Simulation summary

At the PET-OMAD-S (machine-learned potential) level, HfZrNbN3 (P3m1) (+3% uniaxial strain along [0001]) shows an atomic volume of 11.3 A^3/atom.
At the DFT-PBEsol level, Ba$_{2}$LaNbO$_{6}$ (barium lanthanum niobium oxide) (C2/m, no. 12) (-2% (001) biaxial strain) shows an atomic volume of 15.6 A^3/atom. In experiments on unstrained Ba2LaNbO6 (C2/m), the volume is 16.10 Å³/atom (diffraction).
At the DFT-PBEsol level, Sr$_{2}$NbTiO$_{6}$ (strontium niobium titanium oxide) (P4/mmm, no. 123) (pressurized to 12 GPa) shows an atomic volume of 11.7 A^3/atom.
According to DFT-PBEsol, SnGePb$_{3}$ (R3m, no. 160) has an atomic volume of 36.0 A^3/atom.